- CuAlSi2P4 in Pmn21: hybrid DFT (HSE06) calculated least direct gap 1.33 eV
- Nd2HfBO2N3 in Pnma, (010) surface, another cut: DFT (r2SCAN) (remark: perhaps lowered by a distortion) surface energy 0.8 J/m2
- CsIn4Sb5 in Pm: r2SCAN+rVV10 (remark: with most of the surface rearranged) mean surface energy of the equilibrium shape 0.41 J/m², share of the equilibrium shape on its main form of face 39 %, flatness of the equilibrium shape 1.52, elongation of the equilibrium shape 1.01, sphericity of the equilibrium shape 0.87, formation energy of a 5 nm particle -0.135 eV per atom
- Ac₃Cu₃P₄ in R3̄m: hybrid DFT (HSE06) calculated least direct gap 0.37 eV, calculated band gap with spin-orbit coupling 0.16 eV
- rhombohedral CrCl3 in R-3: r2SCAN+U+rVV10 (remark: the magnetic order is undecided) net magnetic moment 0.8 μB/atom; vs experimental value: saturation moment per atom = 0.72 μB (in a saturating field, magnetometry)
- CaSn2Te4 in R-3m: r2SCAN+rVV10 volume 32 Å³/atom
- CoNi2OsRhIr2Pt3 in P4mm: DFT (PBEsol) volume 13 Å³/atom
- Ag₂HgSnTe₃S in Cm: r2SCAN+rVV10 calculated band gap 0.2 eV